Compound & Symmetry & System & expt. & Method & Calculated lowest direct bandgap [eV] \\
\hline
orthorhombic BaSrZn2O2S2 & Amm2, #38 & -2.25% (001) biaxial strain, out-of-plane dimension fixed & - & r2SCAN+rVV10 & 3.112 \\
trigonal ScGe2SbTe5 & P3m1, #156 & biaxially strained by -3% in the (0001) plane & - & hybrid DFT (HSE06) & 0.616 \\
monoclinic InYAlN3 & Cm, #8 & - & - & SCAN & 1.577 \\
hexagonal-diamond Ge & P63/mmc, #194 & - & - & hybrid DFT (HSE06) & 0.388 \\
monoclinic KCuH2Te2 & Pm, #6 & - & - & LDA+U & 0.959 \\
orthorhombic TiGeO4 & Cmmm, #65 & in the unit cell of SiGeO4 & - & DFT (PBEsol) & 1.440 \\
Cd5S4Se & Imm2 & -2.4% uniaxial strain along [001] & - & DFT (PBEsol) & 0.838 \\
trigonal Sc2YLuO6 & P3m1, #156 & - & - & DFT (PBE) & 3.946 \\
tetragonal Cs2SnBr4Cl2 & I4/mmm, #139 & in the unit cell of Rb2SnBr4Cl2 & - & hybrid DFT (HSE06) & 2.496 \\
SnSi2O6 & C222 & +1.6% biaxial strain in the (001) plane, other dimensions held & - & HSE06@PBE & 5.050 \\
ε-FeSi & - & - & smallest direct gap = 0.08 eV (single crystal, 4.2 K, infrared reflectivity and THz spectroscopy) & DFT (PBE) & 0.180 \\
trigonal SnSi4C5 & P3m1, #156 & -3.6% (0001) biaxial strain, out-of-plane dimension fixed & - & GW (G0W0@PBE) & 2.832 \\
InGa5N6 & Cm & +3% uniaxial strain along [100] & - & PBE0@PBE & 2.901 \\
hexagonal Rb4PCl & P-6m2, #187 & external pressure of 1 GPa & - & revPBE & 0.481 \\
griceite (LiF) & - & under uniaxial strain of +1% in the [001] direction & unstrained LiF (Fm-3m): band gap = 13.6 eV (direct) & GW (G0W0@PBE) & 13.23 \\
hexagonal AlBN2 & P-6m2, #187 & - & - & PBE0 & 4.342 \\
Li2TaNbO6 & R3 & +0.75% biaxial strain in the (0001) plane & - & HSE06@PBE & 6.020 \\
Na2TaNbO6 & R3 & +1.5% biaxial strain in the (0001) plane & - & HSE06@PBE & 4.522 \\
3R-MoSSe & R3m & at 4 GPa & - & PBE0 & 3.075 \\
elpasolite Cs2LiYCl6 & Fm-3m, #225 & under uniaxial strain of -0.8% in the [001] direction & unstrained Cs2LiYCl6 (Fm-3m): band gap = 7.5 eV (estimate from optical spectroscopy) & HSE06@PBE & 6.545 \\
BaPSe3 & P21/c & +1.6% uniaxial strain along [001], other dimensions held & - & HSE06@PBE & 3.120 \\
cubic CsCl & Fm-3m, #225 & in the unit cell of RbCl & unstrained CsCl (Pm-3m): band gap = 8.3 eV & PBEsol+D3(BJ) & 4.645 \\
monoclinic Bi3SbSeTe5 & Cm, #8 & biaxially strained by +1% in the (100) plane & - & HSE06@PBE & 0.364 \\
monoclinic SnGeSi2O8 & C2, #5 & biaxially strained by +2% in the (010) plane & - & revPBE & 3.631 \\